DFT results

Pb3HgSe4 (P4/mmm) / GGA-PBEsol / volume: 27 Å³ per atom
L12 FePt3, -1.5% uniaxial strain parallel to [110] / mBEEF (remark: not the ground state) / volume: 14 Å³ per atom [observed: unstrained FePt3 (Pm-3m): volume = 14.42 Å³/atom (diffraction)]